Ca5Zr3F22 (P21212): theory against experiment

Volume. Experiment gives 12.21 Å³/atom (296 K, diffraction). Calculations give 12.17 Å³/atom with r2SCAN and 12 Å³/atom with r²SCAN+rVV10.